{"compound": "AuSn₂", "space_group": "I4/mmm, #139", "method": "MACE-MPA-0 (machine-learned potential)", "V/N [Å³ per atom]": 24, "measured": "AuSn2 (Pbca): volume = 23.88 Å³/atom (diffraction)"}
{"compound": "tetragonal lanthanum oxychloride", "space_group": "P4/nmm, #129", "method": "DFT-PBE", "V/N [Å³ per atom]": 20, "measured": "volume = 19.47 Å³/atom (293 K, diffraction)"}
{"compound": "MgCdTi2O6", "space_group": "R3", "method": "DFT-PBEsol", "V/N [Å³ per atom]": 11}
{"compound": "Pb₂TeS", "space_group": "C2/m, #12", "method": "DFT-PBEsol", "V/N [Å³ per atom]": 29}
{"compound": "La₂ScInO₆", "space_group": "P2₁/c, #14", "method": "DFT-PBEsol", "V/N [Å³ per atom]": 14}
{"compound": "Al₃NPAs", "space_group": "P3m1, #156", "method": "DFT-r2SCAN", "V/N [Å³ per atom]": 18}
{"compound": "lutetium niobate (LuNbO₄)", "space_group": "P2/c, #13", "method": "DFT-PBE", "V/N [Å³ per atom]": 12}
{"compound": "cubic potassium niobate", "method": "SevenNet-0 (machine-learned potential)", "V/N [Å³ per atom]": 13, "measured": "KNbO3 (P4mm): volume = 12.98 Å³/atom (diffraction)"}